Simulation summary

According to DFT (PBEsol), cubic K2NaAlF6 in Fm-3m, No. 225 (+1% biaxial strain in the (110) plane) has a theoretical density of 2.967 g/cc, a ⟨dNN⟩ of 2.072 Å, a minimum distance from K to its nearest neighbors of 2.860 Å, a maximum first-shell bond length around potassium of 2.907 Å and an out-of-plane strain normal to (110) of -0.667 %. As measured, unstrained K2NaAlF6 (elpasolite, Fm-3m) has a density of 3.002 g/cm³ (calculated from X-ray cell).
According to PET-OMAD-S (machine-learned potential), trigonal PbTi2SiO8 in P3m1, No. 156 (at 1 GPa) has an average volume per atom of 24.0 Å³/atom.
At the PET-MAD-S 1.6 (machine-learned potential) level, NaAu2 in Fd-3m (-0.5% biaxial strain in the (001) plane) shows a wavenumber of the lowest-lying optical phonon at the Brillouin zone centre (negative if imaginary) of 63.80 cm^-1.
At the BKS (force field) level, stishovite (SiO2) in P42/mnm (at 4 GPa) shows an average volume per atom of 7.6 Å³/atom. Experiment gives SiO2 (P42/mnm) at ambient pressure a volume of 7.76 Å³/atom (diffraction).
At the DFT (PBE) level, Mn2AlB2 MAB phase in Cmmm, No. 65 shows a unit cell dimension a of 2.893 Å, a unit-cell parameter b of 11.07 Å, a c of 2.830 Å, a theoretical density of 5.807 g/cc, a ⟨dNN⟩ of 2.007 Å and a minimum distance from B to its nearest neighbors of 1.744 Å. In the lab, it shows a = 2.923, b = 11.07, c = 2.899 Å (powder X-ray diffraction, on the paper's own axes).
According to DFT (r2SCAN), tetragonal LiAlH4 in I41/a, No. 88 has a wavenumber of the lowest-lying optical phonon at the Brillouin zone centre (negative if imaginary) of 135.2 cm^-1.
At the DFT (PBEsol) level, Mg2ZnO3 in P-3m1 (-2.4% biaxial strain in the (0001) plane, other dimensions held) shows a ⟨dNN⟩ of 2.071 Å, a minimum distance from Zn to its nearest neighbors of 2.109 Å and a maximum first-shell bond length around zinc of 2.109 Å.
At the PET-OMat-S (machine-learned potential) level, A7 Sb (-2% biaxial strain in the (10-10) plane) shows an average volume per atom of 31.3 Å³/atom. In the lab, unstrained Sb (R-3m) shows a volume of 30.14 Å³/atom (diffraction).
According to DFT (PBEsol), GdGa2AlO6 in Cm (on the lattice of InGa2AlO6) has a largest on-site spin moment of 6.765 Bohr magnetons.
At the MACE-MPA-0 (machine-learned potential) level, rock-salt PbTe shows an average volume per atom of 35.4 Å³/atom. When it is measured, the volume is 33.73 Å³/atom (diffraction).
At the HSE06@PBE level, rhombohedral B6P in R-3m, No. 166 (at 4.5 GPa) (remark: doubtful: the k-points may have missed a band edge, or a crossing of bands) shows a calculated band gap Eg of 3.50 eV. When B6P (rhombohedral, R-3m) at ambient pressure is measured, the band gap is 3.4 eV (298 K, indirect).
According to DFT-LDA, cuprite Cu2O has a K0 of 146 GPa. Measurements on it find a bulk modulus of 111.96 GPa (298 K, adiabatic).
According to DFT (PBEsol), monoclinic Ni2GeSi in P21, No. 4 (-1% biaxial strain in the (001) plane) has a unit cell dimension a of 4.540 Å, a unit-cell parameter b of 4.480 Å, a c of 4.672 Å, a theoretical density of 7.624 g/cc, a ⟨dNN⟩ of 2.353 Å and a minimum distance from Si to its nearest neighbors of 2.327 Å.
According to MACE-MPA-0+D3(BJ) (machine-learned potential), Ca5As3H in P63/mcm (+1% biaxial strain in the (0001) plane) has an average volume per atom of 22.6 Å³/atom.
According to DFT (PBE), rhombohedral Cd6HgTe7 in R3m, No. 160 (-3% uniaxial strain along [0001]) has a strain energy Es of 4.842 meV per atom and an axial stress under uniaxial loading (tensile positive) of -1.394 GPa.
At the PET-MAD-S 1.6 (machine-learned potential) level, cubic Al4SbP3 in P-43m, No. 215 shows an estimated Vickers hardness (empirical correlation) of 6.153 GPa, a polycrystalline longitudinal elastic wave velocity vl of 6.437 km/s, a transverse wave speed cT in a polycrystalline solid of 3.708 km/s and a Debye temperature derived from elastic moduli of 433.6 K.
At the PW91 level, CoAs in Pnma (+3% biaxial strain in the (001) plane) shows a total magnetic moment per atom of 0.06 μ_B/atom.
According to WC, tetragonal RbLaSn2S6 in P4/mmm, No. 123 has an E_form of -0.98 eV per atom.
According to DFT (PBE), monoclinic In5GaAs6 in Pm, No. 6 (+0.75% biaxial strain in the (010) plane) has an average volume per atom of 28.8 Å³/atom.
At the PET-OMat-S (machine-learned potential) level, Ga5SbP4As2 in Cm shows an E_form of -0.21 eV per atom.
According to GLLB-SC, orthorhombic GeSi3O8 in Cmmm, No. 65 (+2.4% biaxial strain in the (001) plane, other dimensions held) has a hole eff. mass (directional harmonic avg.) of 1.763 m0.
At the DFT-LDA level, trigonal FeTe2 in P-3m1, No. 164 (remark: not the ground state) shows an E_form of -0.02 eV per atom. As measured, FeTe2 (ε, Pnnm) has a formation enthalpy of -17.3 kcal/mol (298 K).
At the DFT (PBE) level, orthorhombic Ga2SeS in Pmn21, No. 31 shows a wavenumber of the lowest-lying optical phonon at the Brillouin zone centre (negative if imaginary) of 53.39 cm^-1.
At the PBE+D3(BJ) level, monoclinic CuGaI4 in P2/m, No. 10 (at 1.5 GPa) shows an average volume per atom of 28.7 Å³/atom. Measurements on CuGaI4 (I-4) at ambient pressure find a volume of 35.91 Å³/atom (diffraction).
At the HSE06@PBE level, LiGaAsCl in I212121 (at 3 GPa) (remark: doubtful: the step to a band edge, which was taken from another method's bands, may not hold here) shows a calculated band gap Eg of 1.77 eV.
According to DFT-LDA, tetragonal Li2BiAsO6 in P4/m, No. 83 has a calculated band gap Eg of 0.00 eV.
According to DFT-LDA, monoclinic In4Ga4P5As3 in Cm, No. 8 (Cm order with 58% unlike pairs) (remark: doubtful: it includes the strain energy of another functional's geometry) has a relative energy vs. the Cm ordering with 50% heteroatomic pairs of -0.844 meV per atom.
According to DFT (PBEsol), trigonal Ga2Al4PAs5 in P3m1, No. 156 has an E_form of -0.40 eV per atom.
According to DFT (PBEsol), rhombohedral Lu2GaAlO6 in R3, No. 146 has a wavenumber of the lowest-lying optical phonon at the Brillouin zone centre (negative if imaginary) of 133.9 cm^-1, a direction-averaged optical dielectric constant of 4.073, a zero-frequency electronic refractive index (directional average) of 2.018 and a refractive index difference ne − no of -0.065.
At the DFT (PBEsol) level, CdHgBe2S4 in P3m1 (-0.75% uniaxial strain along [0001]) shows a wavenumber of the lowest-lying optical phonon at the Brillouin zone centre (negative if imaginary) of 22.79 cm^-1.
At the LAK level, tetragonal KLaHf2O6 in I-42m, No. 121 shows a hole eff. mass (directional harmonic avg.) of 1.381 m0.
At the DFT (PBEsol) level, Mn6InGaC2 in Fm-3m (spins ferromagnetic) shows an E_form of -0.11 eV per atom.